VSnS4 (P-3m1, trigonal) by optB88-vdW => magnetic moment per atom 0.17 Bohr magnetons per atom
ScHfCo2 (Fm-3m) by GGA-PBEsol => magnetic moment per atom 0.20 Bohr magnetons per atom
CoPtPdNi (Pm), +1% biaxial strain in the (001) plane, other dimensions held by GGA-PBE => magnetic moment per atom 0.85 Bohr magnetons per atom
MnB2 (P6/mmm, hexagonal) by r²SCAN (remark: not the ground state) => magnetic moment per atom 0.97 Bohr magnetons per atom [experimental value: saturation moment per atom 0.0833 μB (AlB2 type, bulk magnetic measurements)]
R-phase BiFeO3, at 10 GPa by r²SCAN => magnetic moment per atom 0.00 Bohr magnetons per atom [experimental value: BiFeO3 (perovskite): saturation moment per atom 0.01 μB (in a saturating field, 5 K, weak ferromagnetism of canted antiferromagnet, epitaxial film, SQUID magnetometry)]
Sr2TiFeO6 (Fm-3m, cubic) by HSE06 (remark: doubtful: the run may have ended in a false, metastable or unconverged electronic or spin state) => magnetic moment per atom 0.20 Bohr magnetons per atom
IrCo2 (P-3m1, trigonal), +1.6% biaxial strain in the (0001) plane, other dimensions held by GGA-PBEsol => magnetic moment per atom 1.07 Bohr magnetons per atom
Ba3Mn2O8 (R-3m), +1.5% uniaxial strain along [0001] by RPBE => magnetic moment per atom 0.31 Bohr magnetons per atom
Fe9Ir3B4 (Pm, monoclinic) by GGA-PBE => magnetic moment per atom 1.27 Bohr magnetons per atom
VW2NbS8 (Pmm2, orthorhombic), -1.5% biaxial strain in the (010) plane by PBE+D3(BJ) => magnetic moment per atom 0.00 Bohr magnetons per atom
FeTaO4 (F222, orthorhombic) by GGA-PBE => magnetic moment per atom 0.00 Bohr magnetons per atom
WCr3O8 (Cmmm, orthorhombic) by r²SCAN => magnetic moment per atom 0.67 Bohr magnetons per atom
CrGeTe3, sheet by HSE03 => magnetic moment per atom 0.60 Bohr magnetons per atom
CoZn2O3 (Cmc21, orthorhombic), spins ferromagnetic by revTPSS => magnetic moment per atom 0.50 Bohr magnetons per atom
CrNiB3 (Cmcm, orthorhombic) by GGA-PBE => magnetic moment per atom 0.00 Bohr magnetons per atom
Pb2NiNb2O8 (P21/m, monoclinic) by PBE+U => magnetic moment per atom 0.15 Bohr magnetons per atom
Mn6SnGeC2 (P4/mmm, tetragonal) by GGA-PBE => magnetic moment per atom 0.58 Bohr magnetons per atom [experimental value: MnSn0.166667Ge0.166667C0.333333 (alloy, Pm-3m): saturation moment per atom 0.144 μB (1.8 K, isothermal magnetization M(H))]
RbMnV2O7 (P2/c) by PBE+U => magnetic moment per atom 0.36 Bohr magnetons per atom
MnFe2Pd2Ni7 (P4mm, tetragonal) by GGA-PBEsol => magnetic moment per atom 1.18 Bohr magnetons per atom
La2ZnMoO6 (R-3, rhombohedral) by GGA-PBE => magnetic moment per atom 0.20 Bohr magnetons per atom
Rb2OsBr6 (Fm-3m) by HSEsol => magnetic moment per atom 0.22 Bohr magnetons per atom
CuMnS2 (R-3m, rhombohedral), on the lattice of CuMnSe2 by LAK => magnetic moment per atom 1.00 Bohr magnetons per atom
B2 TiCu (Pm-3m), started as CsCl type by GGA-PBE => magnetic moment per atom 0.47 Bohr magnetons per atom
C15 ZrMn2 by GGA-PBEsol => magnetic moment per atom 0.45 Bohr magnetons per atom
KCrV2O7 (P2/c) by r²SCAN => magnetic moment per atom 0.27 Bohr magnetons per atom
VReSe4 (P-6m2), at 6 GPa by rev-vdW-DF2 => magnetic moment per atom 0.00 Bohr magnetons per atom
Ca2VNbO6 (P4/mmm, tetragonal) by LDA => magnetic moment per atom 0.05 Bohr magnetons per atom
CoCl2, freestanding sheet, +0.5% uniaxial strain in its plane, at right angles to a shortest lattice vector by HSEsol => magnetic moment per atom 1.00 Bohr magnetons per atom
CuAl2-type CrSb2, spins ferromagnetic by WC => magnetic moment per atom 0.68 Bohr magnetons per atom [experimental value: CrSb2 (I4/mcm): saturation moment per atom 0.4 μB (saturation moment)]
Ba2FeVO6 (Pmm2, orthorhombic) by GGA-PBE => magnetic moment per atom 0.40 Bohr magnetons per atom
Co2AgAu (P-6m2, hexagonal), +0.75% uniaxial strain along [1-100] by r²SCAN => magnetic moment per atom 0.95 Bohr magnetons per atom
ZrFe4As2 (P42/mnm, tetragonal) by GGA-PBE => magnetic moment per atom 0.95 Bohr magnetons per atom